DFT results

With DFT-r2SCAN, we obtain for CdCu (space group #123) a density of 9.246 g/cm³, a mean distance to the nearest neighbour of 2.740 Å, a lattice constant a of 3.106 Å, a lattice constant c of 3.276 Å and a mean distance from the Cu site to its 12 nearest neighbours of 2.862 Å.

Calculations on zirconium silicon selenide (ZrSiSe) (space group #129) with DFT-PBEsol yield a density of 6.081 g/cm³, a lattice constant a of 3.589 Å and a mean distance from the Zr site to its 9 nearest neighbours of 2.803 Å. Experiment gives ZrSiSe (P4/nmm) a density of 5.98 g/cm³ (tetragonal, X-ray density) and a = 3.624, c = 8.36 Å (diffraction).

Calculations on A15 AuNb3 with DFT-PBEsol yield a density of 11.40 g/cm³, a mean distance to the nearest neighbour of 2.663 Å, a lattice constant a of 5.174 Å and a mean distance from the Au site to its 12 nearest neighbours of 2.892 Å. In experiments on AuNb3 (Pm-3n), a = 5.211 Å (W3O type (cP8), polycrystal, X-ray diffraction).

With DFT-r2SCAN, we obtain for rock-salt NaBr (space group Fm-3m) (-1% uniaxial strain along [001]) a density of 3.296 g/cm³, a mean distance to the nearest neighbour of 2.936 Å, a shortest distance from Na to its first shell of neighbours of 2.936 Å, a longest distance from Na to its first shell of neighbours of 2.971 Å and a mean transverse strain of 0.165 %. Measurements on unstrained NaBr (rock salt, Fm-3m) find a density of 3.203 g/cm³ (298 K, X-ray density).

Calculations on caesium auride (CsAu) (space group #221) (+0.5% (001) biaxial strain) with DFT-PBEsol yield a density of 7.641 g/cm³, a mean distance to the nearest neighbour of 3.598 Å, a shortest distance from Cs to its first shell of neighbours of 3.598 Å, a longest distance from Cs to its first shell of neighbours of 3.598 Å and a strain normal to the (001) plane of -0.532 %. In the lab, unstrained CsAu (CsCl type, Pm-3m) shows a density of 7.065 g/cm³.

Calculations on zincblende boron monophosphide (space group #216) with DFT-PBEsol yield a density of 3.004 g/cm³, a mean distance to the nearest neighbour of 1.958 Å, a lattice constant a of 4.521 Å and a mean distance from the B site to its 4 nearest neighbours of 1.958 Å. Measurements on it find a density of 2.97 g/cm³ (cubic, theoretical density) and a = 4.537 Å (zinc blende).

With DFT-PBEsol, we obtain for Mg8Sn3Si (space group Pm-3m) a density of 3.287 g/cm³, a mean distance to the nearest neighbour of 2.829 Å, a lattice constant a of 6.637 Å, a mean distance from Si to its 8 nearest neighbours of 2.806 Å and a mean distance from Sn to its 8 nearest neighbours of 2.897 Å.

With DFT-PBEsol, we obtain for alpha-titanium (space group #194) a density of 4.752 g/cm³, a mean distance to the nearest neighbour of 2.841 Å, a lattice constant a of 2.901 Å, a lattice constant c of 4.590 Å and a mean distance from the Ti site to its 12 nearest neighbours of 2.871 Å. In experiments on Ti (P63/mmc), the density is 4.507 g/cm³ (hcp, 293 K) and a = 2.95, c = 4.7 Å (hcp (A3)).

With DFT-PBEsol, we obtain for ordered Ta0.5Nb0.5C (space group #123) (superlattice, 1/1 stacking) a density of 11.27 g/cm³, a mean distance to the nearest neighbour of 2.222 Å, a lattice constant a of 3.143 Å, a lattice constant c of 4.444 Å, a mean distance from Ta to its 6 nearest neighbours of 2.222 Å and a mean distance from Nb to its 6 nearest neighbours of 2.222 Å.

With DFT-PBEsol, we obtain for rocksalt barium sulphide (space group #225) (+2.4% (001) biaxial strain) a density of 4.224 g/cm³, a mean distance to the nearest neighbour of 3.151 Å, a shortest distance from Ba to its first shell of neighbours of 3.151 Å, a longest distance from Ba to its first shell of neighbours of 3.251 Å and a strain normal to the (001) plane of -0.742 %. When unstrained BaS (Fm-3m) is measured, the density is 4.25 g/cm³.

With DFT-r2SCAN, we obtain for cubic potassium tantalum oxide (-1.2% (001) biaxial strain) a density of 7.114 g/cm³, a mean distance to the nearest neighbour of 2.144 Å, a shortest distance from Ta to its first shell of neighbours of 1.974 Å, a longest distance from Ta to its first shell of neighbours of 2.007 Å and a strain normal to the (001) plane of 0.450 %. Experiment gives unstrained KTaO3 (cubic perovskite, Pm-3m) a density of 7.012 g/cm³.

Calculations on K4Li4TeS3 (space group I4mm) with DFT-PBEsol yield a density of 2.435 g/cm³, a mean distance to the nearest neighbour of 2.765 Å, a lattice constant a of 6.248 Å, a lattice constant c of 14.25 Å, a mean distance from Te to its 4 nearest neighbours of 2.763 Å and a mean distance from S to its 4 nearest neighbours of 2.531 Å.

Calculations on β-tin Si (space group I41/amd) with DFT-r2SCAN yield a density of 3.053 g/cm³, a mean distance to the nearest neighbour of 2.477 Å, a lattice constant a of 4.769 Å, a lattice constant c of 2.686 Å and a shortest distance from Si to another atom of 2.477 Å. When Si (cubic, Fd-3m) is measured, the density is 2.33 g/cm³ (298 K).

Calculations on InGa2N3 (space group #156) with DFT-PBEsol yield a density of 6.465 g/cm³, a mean distance to the nearest neighbour of 1.969 Å, a lattice constant a of 3.289 Å, a lattice constant c of 8.125 Å and a mean distance from the In site to its 4 nearest neighbours of 2.105 Å.

Calculations on HfTaCN (space group P3m1) with DFT-PBEsol yield a density of 14.29 g/cm³, a mean distance to the nearest neighbour of 2.216 Å, a lattice constant a of 3.096 Å, a lattice constant c of 5.394 Å and a mean distance from the Ta site to its 6 nearest neighbours of 2.214 Å.

Calculations on RuCuAl4 (space group I422) with DFT-r2SCAN yield a density of 4.979 g/cm³, a mean distance to the nearest neighbour of 2.538 Å, a lattice constant a of 5.940 Å, a lattice constant c of 5.152 Å and a mean distance from the Ru site to its 10 nearest neighbours of 2.545 Å.

Calculations on Ta (space group Im-3m) (+1.5% biaxial strain in the (001) plane) with DFT-PBEsol yield a density of 16.80 g/cm³, a mean distance to the nearest neighbour of 2.854 Å, a shortest distance from Ta to its first shell of neighbours of 2.854 Å, a longest distance from Ta to its first shell of neighbours of 2.854 Å and a strain normal to the (001) plane of -1.757 %. In experiments on unstrained Ta (Im-3m), the density is 16.6 g/cm³ (bulk).

Calculations on Sc2BAlN4 (space group #160) with DFT-PBEsol yield a density of 4.239 g/cm³, a mean distance to the nearest neighbour of 2.051 Å, a lattice constant a of 2.951 Å, a lattice constant c of 28.63 Å and a mean distance from the B site to its 6 nearest neighbours of 1.959 Å.

Calculations on BAlSb2 (space group R3m) with DFT-PBEsol yield a density of 4.981 g/cm³, a mean distance to the nearest neighbour of 2.386 Å, a lattice constant a of 4.001 Å, a lattice constant c of 20.30 Å and a mean distance from the B site to its 4 nearest neighbours of 2.379 Å.

Calculations on ZrTiO4 (space group I41/amd) with DFT-PBEsol yield a density of 4.605 g/cm³, a mean distance to the nearest neighbour of 1.850 Å, a lattice constant a of 6.791 Å, a lattice constant c of 6.352 Å and a mean distance from the Ti site to its 4 nearest neighbours of 1.798 Å. Experiment gives ZrTiO4 (orthorhombic, Pbcn) a density of 5.15 g/cm³ (theoretical density from unit cell).

Calculations on Na3Li (space group Fm-3m) with DFT-PBEsol yield a density of 0.975 g/cm³, a mean distance to the nearest neighbour of 3.475 Å, a lattice constant a of 8.026 Å, a mean distance from Li to its 8 nearest neighbours of 3.475 Å and a mean distance from Na to its 8 nearest neighbours of 3.475 Å.

Calculations on In3P2As (space group #119) with DFT-PBEsol yield a density of 5.061 g/cm³, a mean distance to the nearest neighbour of 2.566 Å, a lattice constant a of 4.208 Å, a lattice constant c of 17.84 Å and a mean distance from the In site to its 4 nearest neighbours of 2.576 Å.

With DFT-PBEsol, we obtain for TiNb2CN2 (space group P-6m2) a density of 7.211 g/cm³, a mean distance to the nearest neighbour of 2.187 Å, a lattice constant a of 2.950 Å, a lattice constant c of 8.364 Å and a mean distance from the Nb site to its 6 nearest neighbours of 2.223 Å.

With DFT-PBEsol, we obtain for PbTiSe3 (space group P4mm) a density of 6.171 g/cm³, a mean distance to the nearest neighbour of 2.514 Å, a lattice constant a of 4.862 Å, a lattice constant c of 5.600 Å and a mean distance from the Se site to its first shell of neighbours of 2.483 Å.

Calculations on cubic zirconium mononitride with DFT-PBEsol yield a density of 7.397 g/cm³, a mean distance to the nearest neighbour of 2.277 Å, a lattice constant a of 4.555 Å and a mean distance from the Zr site to its 6 nearest neighbours of 2.277 Å. In experiments on it, the density is 7.18 g/cm³ and a = 4.576 Å (cubic, powder).

With DFT-PBEsol, we obtain for B2 HfRu (space group Pm-3m) a density of 14.11 g/cm³, a mean distance to the nearest neighbour of 2.775 Å, a lattice constant a of 3.204 Å and a mean distance from the Hf site to its 8 nearest neighbours of 2.775 Å. When it is measured, a = 3.225 Å (diffraction).

Calculations on AgTi2 (space group #139) with DFT-PBEsol yield a density of 6.811 g/cm³, a mean distance to the nearest neighbour of 2.806 Å, a lattice constant a of 2.892 Å, a lattice constant c of 11.87 Å and a mean distance from the Ag site to its 12 nearest neighbours of 2.888 Å. When AgTi2 (I4/mmm) is measured, a = 2.95 Å (MoSi2 type (C11b)).

With DFT-PBEsol, we obtain for delta-titanium dihydride a density of 3.954 g/cm³, a mean distance to the nearest neighbour of 1.895 Å, a lattice constant a of 4.376 Å and a mean distance from the Ti site to its 8 nearest neighbours of 1.895 Å. In experiments on it, the density is 3.752 g/cm³ (fcc) and a = 4.454 Å (high-temperature form, above 37 C).

Calculations on ordered Ga0.5In0.5N (space group #156) with DFT-PBEsol yield a density of 6.585 g/cm³, a mean distance to the nearest neighbour of 2.010 Å, a lattice constant a of 3.354 Å, a lattice constant c of 11.00 Å and a mean distance from the In site to its 4 nearest neighbours of 2.117 Å.

With DFT-PBEsol, we obtain for Hg3BeTe4 (space group #215) a density of 7.511 g/cm³, a mean distance to the nearest neighbour of 2.598 Å, a lattice constant a of 6.282 Å, a mean distance from Hg to its 4 nearest neighbours of 2.814 Å and a mean distance from Be to its 4 nearest neighbours of 2.469 Å.

With DFT-PBEsol, we obtain for Sn2Co (space group I4/mcm) a density of 9.249 g/cm³, a mean distance to the nearest neighbour of 2.702 Å, a lattice constant a of 6.274 Å, a lattice constant c of 5.406 Å and a mean distance from the Sn site to its 15 nearest neighbours of 3.121 Å. As measured, it has a = 6.365, c = 5.457 Å (diffraction).

Calculations on In (space group I4/mmm) (+0.5% biaxial strain in the (001) plane) with DFT-PBEsol yield a density of 7.426 g/cm³, a mean distance to the nearest neighbour of 3.276 Å and a strain normal to the (001) plane of -0.690 %. In the lab, unstrained In (face-centred tetragonal, I4/mmm) shows a density of 7.3 g/cm³ (293.2 K).